DFT results

When ZrTiSi (I4/mmm, no. 139) is calculated with HSE06 hybrid DFT (remark: without LO-TO splitting), the highest Γ-point phonon frequency is 344 cm-1.
We ran r2SCAN meta-GGA on ZrMo2O8 (C2/c) (-1% uniaxial strain along [100]) (remark: without LO-TO splitting) and found that its highest Γ-point phonon frequency is 1028 cm-1.
When Zr2N2Te (P63/mmc, no. 194) (external pressure of 5 GPa) is calculated with HSE06 hybrid DFT (remark: without LO-TO splitting), the highest Γ-point phonon frequency is 644 cm-1.
When rock salt NaF (biaxially strained by +1.5% in the (111) plane) is calculated with DFT (PBEsol) (remark: doubtful; without LO-TO splitting), the highest Γ-point phonon frequency is 240 cm-1. In the lab, unstrained NaF (Fm-3m) shows a highest zone-centre phonon of 250.5 cm⁻¹.
We ran MACE-MPA-0 (machine-learned potential) on Sc3CoAl3Ga2 (P-62m, no. 189) (remark: without LO-TO splitting) and found that its highest Γ-point phonon frequency is 323 cm-1.
When ordered Sc0.2In0.6Ga0.2N (R3m, no. 160) (biaxially strained by -1.5% in the (0001) plane) is calculated with r2SCAN meta-GGA (remark: without LO-TO splitting), the highest Γ-point phonon frequency is 701 cm-1.
When pyrochlore Cd2Ta2O7 is calculated with DFT (PBEsol) (remark: without LO-TO splitting), the highest Γ-point phonon frequency is 908 cm-1.
When Zr2Pt2GaSb (I-42d) (at 1 GPa) is calculated with PET-MAD-S 1.6 (machine-learned potential) (remark: without LO-TO splitting), the highest Γ-point phonon frequency is 226 cm-1.
We ran PET-OMAD-S (machine-learned potential) on Mg2Y2LuIn (P-3m1, no. 164) (biaxially strained by +0.75% in the (0001) plane) (remark: without LO-TO splitting) and found that its highest Γ-point phonon frequency is 231 cm-1.
We ran MACE-MPA-0 (machine-learned potential) on LaScNi2Sn2 (P-3m1, no. 164) ([11-20]–[0001] shear strain: +0.75%) (remark: without LO-TO splitting) and found that its highest Γ-point phonon frequency is 218 cm-1.
We ran PET-MAD-S 1.6 (machine-learned potential) on cubic Hf3N4 (I-43d) (remark: without LO-TO splitting) and found that its highest Γ-point phonon frequency is 670 cm-1.
We ran r2SCAN meta-GGA on AgRhPdZn (F-43m, no. 216) (remark: without LO-TO splitting) and found that its highest Γ-point phonon frequency is 202 cm-1.